First-principles data

r2SCAN predicts that tetragonal CoMnMoSc (space group P4mm) has a magnetic moment of 0.74 μ_B/atom.

GFN1-xTB (tight binding) gives wurtzite gallium phosphide (+4.5% biaxial strain in the (11-20) plane) an atomic volume of 24.1 A^3/atom. In the lab, unstrained GaP (F-43m) shows a volume of 20.24 Å³/atom (diffraction).

PBE gives MoCrC2 (space group P63/mmc) (remark: doubtful: the average over energy may be far from the value at the Fermi level itself, and can even change the other way) a DOS near E_F (about ±0.2 eV) of 0.318 states/eV per atom.

MACE-MPA-0 (machine-learned potential) gives Nb2Cd3P4 (space group P-43m) a lowest zone-center optical phonon frequency (negative if imaginary) of 22.91 cm^-1.